Within PBE, a hafnium dopant on a zirconium site (HfZr) (11-fold site) in Zr6CuBi2 (space group P-62m, no. 189) (Hf doping level: 5.56%) is found to have a lattice parameter a of 7.849 Å, a unit-cell parameter c of 3.800 Å, a mean distance between the dopant and its 11 nearest neighbours of 3.220 Å and a change in cell volume per atom of -0.038 %. Within PBE, FeB-type TiSi (space group Pnma, no. 62) is found to have a formation energy from the elements of -0.77 eV atom⁻¹. As measured, it has a formation enthalpy of -39.2 kcal/mol (orthorhombic). FePd (space group R-3m, no. 166) was studied in MEAM (force field), where its bulk elastic modulus equals 169 GPa. Within PBE+D3(BJ), a neutral niobium vacancy (VNb) (next to 6 Te) in NbSeTe (space group P-6m2, no. 187) (24-atom host supercell) is found to have an electronic DOS in a window of about ±0.4 eV centered on the Fermi energy of 0.621 states/eV per atom. A sheet of WSnS3Se was studied in LDA (remark: doubtful), where its workfunction equals 6.01 eV. Pt2GeSi (space group Pmn21, no. 31) was studied in PBE, where its electronic DOS in a window of about ±0.2 eV centered on the Fermi energy equals 0.229 states/eV per atom. the YScN2(110) surface (space group P4/mmm, no. 123) (21.3-Å-thick slab) was studied in PW91 (remark: doubtful: the gap is so narrow that the bands may be crossed or inverted), where its calculated electronic band gap equals 0.07 eV. Pt3ZnS5O (space group Amm2) was studied in PBE (remark: doubtful: the cell and its end members may not have kept one structure), where its energy relative to the composition-weighted average of Pt3ZnO6 and Pt3ZnS6 in their Cmmm forms equals 21.88 meV per atom. Mg2SiGeO6 (space group R3, no. 146) was studied in PBE0 (remark: doubtful: it includes the strain energy of another functional's geometry), where its energy relative to the composition-weighted average of MgGeO3 and MgSiO3 in their R-3 forms equals 6.863 meV per atom. Within PBE, Sc4AlN5 (space group C2/m, no. 12) is found to have a θD from elastic constants of 882.5 K. Within r2SCAN, an indium dopant on a cadmium site (InCd) (next to 1 Se and 3 Te) in Cd2SeTe (space group R3m, no. 160) (1 out of 14) is found to have a lattice parameter a of 4.514 Å, a unit-cell parameter c of 22.04 Å, a mean distance between the dopant and its 4 nearest neighbours of 2.764 Å and a change in cell volume per atom of 1.290 %. Within SevenNet-0 (machine-learned potential), ZrTa2C3 (space group Immm, no. 71) is found to have a V/N of 11.8 Å³ per atom. CuMnSb (space group I-4m2) was studied in PBEsol, where its electronic DOS in a window of about ±0.4 eV centered on the Fermi energy equals 0.433 states/eV per atom and its largest single-site spin moment (m_max) equals 3.778 μB. Experiment gives CuMnSb (F-43m) an ordered moment of 3.4 μB (for Mn, 10 K, time-of-flight neutron powder diffraction refinement). Sn2GeSb6S3Te9 (space group Cm, no. 8) was studied in PET-OMat-S (machine-learned potential) (remark: doubtful: it includes the strain energy of another functional's geometry), where its formation energy from the elements equals -0.16 eV atom⁻¹. Within PBE, GaAl2As3 (space group Imm2) is found to have a formation energy from the elements of -0.44 eV atom⁻¹. Within WC, the ZrTiSi2(100) surface (space group Pmn21, no. 31) (3.7-Å-thick slab) is found to have an electronic DOS in a window of about ±0.2 eV centered on the Fermi energy of 0.734 states/eV per atom. the beta-Cu2HgI4(101) surface (space group I-42m, no. 121) (5.6-Å-thick slab) was studied in PBE, where its electron affinity (EA) equals 4.08 eV. the CdZnF4(100) surface (space group Cmmm, no. 65) (13.9-Å-thick slab) was studied in PET-OMAD-S+D3(BJ) (machine-learned potential), where its surface energy equals 0.70 J m-2. A neutral carbon self-interstitial (C_i) in SnSi3C4 (space group R3m, no. 160) (supercell size: 32 atoms, reference: pure elements) was studied in PBE, where its formation enthalpy equals 5.30 eV. Within RPBE, a slab cut parallel to the (001) plane of GaN (approximately 8 Å thick, with Ti on the outermost Ga sites) is found to have an electronic DOS in a window of about ±0.2 eV centered on the Fermi energy of 0.410 states/eV per atom. A neutral arsenic self-interstitial (As_i) in SbAs4 (space group C2/m, no. 12) (30-atom host supercell) was studied in PBE, where its electronic DOS in a window of about ±0.4 eV centered on the Fermi energy equals 0.258 states/eV per atom. TaGe2 (space group P6222) was studied in r2SCAN, where its formation energy from the elements equals -0.19 eV atom⁻¹. Within PBEsol, an indium dopant on a molybdenum site (InMo) (site 2 of 2) in delta-MoN (space group P63mc, no. 186) (1 out of 16) is found to have a lattice parameter a of 5.709 Å, a unit-cell parameter c of 5.669 Å, a mean distance between the dopant and its 6 nearest neighbours of 2.275 Å and a change in cell volume per atom of 1.673 %. the HfMoP(10-10) surface (space group P-62m, no. 189) (12.0-Å-thick slab) was studied in PBE, where its mean nearest-neighbour (NN) spacing equals 2.562 Å, its slab thickness between the outermost nuclei equals 10.47 Å and its minimum atomic pair distance r_min equals 2.418 Å. Al2InGaO6 (space group R3, no. 146) was studied in MACE-MPA-0 (machine-learned potential), where its arithmetic mean of the Voigt and Reuss shear moduli equals 98.38 GPa, its isotropic Young's modulus in the Voigt–Reuss–Hill (VRH) scheme equals 252.1 GPa, its elastic tensor component C11 equals 364.5 GPa, its elastic tensor component C12 equals 155.0 GPa, its elastic tensor component C13 equals 102.9 GPa and its elastic tensor component C33 equals 297.4 GPa. HfZrTi2O8 (space group Imm2, no. 44) was studied in PBEsol, where its volumetric mass density equals 5.970 g/cm3, its mean nearest-neighbour (NN) spacing equals 1.965 Å, its lattice parameter a equals 6.663 Å, its unit-cell edge length b equals 6.679 Å, its unit-cell parameter c equals 6.168 Å and its mean interatomic distance between hafnium and its 6 nearest neighbouring atoms equals 2.064 Å. SnPb3CGe3 (space group Amm2, no. 38) was studied in r2SCAN, where its volumetric mass density equals 7.325 g/cm3, its mean nearest-neighbour (NN) spacing equals 2.530 Å, its lattice parameter a equals 4.202 Å, its unit-cell edge length b equals 8.621 Å, its unit-cell parameter c equals 12.14 Å and its mean Pb NN distance equals 2.488 Å. Within PBE, a slab cut parallel to the (110) plane of TiN (with a thickness of about 8 Å) is found to have a calculated electronic band gap of 0.00 eV. Within PET-OMat-S (machine-learned potential), the Ag4WO4(001) surface (space group I4/mmm, no. 139) (7.3-Å-thick slab) is found to have a surface energy of 0.33 J m-2. Sn substituting for Bi in NiAs-type PtBi (space group P63/mmc) (25% Sn) was studied in r2SCAN, where its electronic DOS in a window of about ±0.4 eV centered on the Fermi energy equals 0.420 states/eV per atom. cubic GaSb was studied in PET-MAD-S 1.6 (machine-learned potential), where its polycrystalline longitudinal elastic wave velocity vl equals 3.976 km s⁻¹, its aggregate shear-wave velocity VS equals 2.286 km s⁻¹ and its θD from elastic constants equals 246.3 K. In experiments on it, the longitudinal speed of sound is 4.26 km/s (298 K), the transverse speed of sound is 2.52 km/s and the Debye temperature is 266 K (zincblende, 300 K). Within r2SCAN, the marcasite-type FeP2(010) surface (space group Pnnm, no. 58) (8.5-Å-thick slab) (remark: doubtful) is found to have a surface energy of 1.83 J m-2.